Simulation summary

tetragonal Ba3In2O6 (I4/mmm) by r2SCAN (remark: without LO-TO splitting) → highest optical phonon frequency at Γ 567 cm-1
trigonal MgMnAsO6 (P-31c) by r2SCAN+U (remark: without LO-TO splitting) → highest optical phonon frequency at Γ 710 cm-1
monoclinic Zn2TeSe (Cm) by r2SCAN+rVV10 (remark: without LO-TO splitting) → highest optical phonon frequency at Γ 215 cm-1
tetragonal Rb2NbO3F (I4mm) by r2SCAN (remark: has imaginary modes; without LO-TO splitting) → highest optical phonon frequency at Γ 794 cm-1
GeAsTe3 (P21/m) by r2SCAN+rVV10 (remark: without LO-TO splitting) → highest optical phonon frequency at Γ 204 cm-1
shortite Na2Ca2(CO3)3 by r2SCAN (remark: without LO-TO splitting) → highest optical phonon frequency at Γ 1529 cm-1; vs experiment: highest zone-centre phonon 1513 cm⁻¹ (295 K, Raman spectroscopy)
Zn2GaPN4 (I-4) by r2SCAN (remark: without LO-TO splitting) → highest optical phonon frequency at Γ 884 cm-1
rhombohedral ZrTiF6 (R-3m) by r2SCAN+U (remark: without LO-TO splitting) → highest optical phonon frequency at Γ 593 cm-1
Ba2CuO2F (R-3m) by r2SCAN (remark: without LO-TO splitting) → highest optical phonon frequency at Γ 641 cm-1
rhombohedral BeS (R3m) by r2SCAN (remark: without LO-TO splitting) → highest optical phonon frequency at Γ 673 cm-1
cubic Gd3Ga5O12 (Ia-3d) by r2SCAN (remark: without LO-TO splitting) → highest optical phonon frequency at Γ 734 cm-1; vs experiment: highest zone-centre phonon 740.4 cm⁻¹ (295 K, Raman)
Rb3ScCl6 (Fm-3m) by r2SCAN+rVV10 (remark: has imaginary modes; without LO-TO splitting) → highest optical phonon frequency at Γ 319 cm-1
cubic Tl2SiF6 (Fm-3m) by r2SCAN (remark: without LO-TO splitting) → highest optical phonon frequency at Γ 713 cm-1; vs experiment: highest zone-centre phonon 690 cm⁻¹ (powder, ATR infrared spectroscopy)
monoclinic GdMoO4F (P21/c) by r2SCAN (remark: without LO-TO splitting) → highest optical phonon frequency at Γ 987 cm-1
orthorhombic CuZnPdO4 (Imma) by r2SCAN (remark: without LO-TO splitting) → highest optical phonon frequency at Γ 626 cm-1
monoclinic FeCrV2O8 (C2/m) by r2SCAN+U (remark: without LO-TO splitting) → highest optical phonon frequency at Γ 958 cm-1